formula  space group  case  theory  remark  result  observed
RuTeSe  Pmn21  -  r2SCAN  -  hole conductivity effective mass (directional harmonic mean) 0.554 m_0  -
rhombohedral ScZn₃AlO₆ (scandium zinc aluminum oxide)  R3m  -  r2SCAN  doubtful  lattice thermal conductivity κ_L along c at 300 K 9.431 W/(m·K)  -
orthorhombic SnWO₄  -  +1.5% equibiaxial strain in (100)  HSE06  -  volume 14 Å3/atom  unstrained SnWO4 (Pnna): volume = 13.65 Å³/atom (diffraction)
monoclinic Ga₂Fr₂As₂O  C2/m  -  HSE06  -  computed E_g (direct) 1.603 eV  -
monoclinic Sc₃Cd₃P₃SeS₂  Cm  -  PET-OMat-S (machine-learned potential)  -  isotropic shear modulus μ (Hill approximation) 10.35 GPa; VRH-averaged elastic modulus E 29.25 GPa; Poisson's ratio from the Hill-averaged bulk and shear moduli 0.412; longitudinal wave velocity of the polycrystalline aggregate 4.346 km s⁻¹; polycrystalline shear wave velocity 1.678 km s⁻¹; Debye temperature derived from elastic moduli 189.7 K  -
tetragonal uranium nitride bromide  P4/nmm  -  PBEsol+SOC  -  magnetization M 0.5 μ_B/atom  -
orthorhombic Sn₂GeSiO₈  Cmmm  -  PBEsol  -  mean long-wavelength refractive index 2.086  -
Mg2ScTaO6  R3  +1.5% biaxial strain in the (0001) plane  PBEsol  -  static k value 21  -
ZrRuS  F-43m  -  PET-OMat-S (machine-learned potential)  -  lowest zone-center optical phonon frequency (negative if imaginary) 200.2 cm⁻¹  -
tetragonal intermetallic Y₃ZnHgIn  I4/mmm  -  r2SCAN  -  DOS within ~0.4 eV of E_F 0.685 states/eV per atom; ω_max(Γ) of the simulation cell 173.4 cm⁻¹; energy of mixing ΔE_mix (reference states: Y₃Zn₂In and Y₃Hg₂In, both in space group P4/mmm) 9.801 meV per atom  -
rhombohedral ZnSb₂Se  R3m  -  PET-OMAD-S+D3(BJ) (machine-learned potential)  -  isotropic shear modulus μ (Hill approximation) 20.08 GPa; VRH-averaged elastic modulus E 52.45 GPa; elastic modulus C11 80.85 GPa; elastic modulus C12 32.47 GPa; elastic modulus C13 27.13 GPa; elastic modulus C33 72.08 GPa  -
hexagonal Si₃Sb₄  P6₃/m  -  LDA  -  volume 31 Å3/atom  -
Li5AlO4  P2/m  -  MS-PBEl  doubtful  hole conductivity effective mass (directional harmonic mean) 1.945 m_0  -
rhombohedral SrPb₃S₄ (strontium lead sulfide)  R-3m  [1-100] axis strained uniaxially by +1%  PBEsol  -  lowest zone-center optical phonon frequency (negative if imaginary) 36.46 cm⁻¹  -
Mg2SeTe  P3m1  -1.5% biaxial strain in the (0001) plane  B1WC  -  computed E_g (direct) 2.563 eV  -
tetragonal Hg₃Zn₂Te₅ (mercury zinc telluride)  I-4m2  -  PET-OMat-S (machine-learned potential)  without LO-TO splitting  maximum zone-center phonon frequency (no LO-TO splitting) 171 cm⁻¹  -